Simulation summary

HSE06 gives CsCl-type CoSi (strained +6.75% in shear between [001] and [110]) (remark: without LO-TO splitting) a highest-frequency Γ mode without LO–TO splitting of 355 cm-1. As measured, unstrained CoSi (P213) has a highest zone-centre phonon of 420 cm⁻¹ (single crystal, infrared reflectivity). r2SCAN predicts that orthorhombic Sn2Pb2CGe3 (Pmm2) (remark: without LO-TO splitting) has a highest-frequency Γ mode without LO–TO splitting of 403 cm-1. HSE06 predicts that BaSrCuAs2 (Cmc21) (remark: doubtful: this method may have relaxed the cell to another structure than the given one; without LO-TO splitting) has a highest-frequency Γ mode without LO–TO splitting of 215 cm-1. PET-OMAD-S (machine-learned potential) predicts that tetragonal AgGa3 (P4/mmm) (remark: without LO-TO splitting) has a highest-frequency Γ mode without LO–TO splitting of 146 cm-1. r2SCAN predicts that rhombohedral Mg3Hg2Se5 (R3m) (remark: without LO-TO splitting) has a highest-frequency Γ mode without LO–TO splitting of 313 cm-1. AM05 predicts that tetragonal NbNi2Al (P4/mmm) (remark: without LO-TO splitting) has a highest-frequency Γ mode without LO–TO splitting of 333 cm-1. r2SCAN gives AuInS4 (C2/m) (remark: without LO-TO splitting) a highest-frequency Γ mode without LO–TO splitting of 348 cm-1. r2SCAN gives trigonal Al2PSb (P3m1) (+3% [11-20] uniaxial strain) (remark: without LO-TO splitting) a highest-frequency Γ mode without LO–TO splitting of 414 cm-1.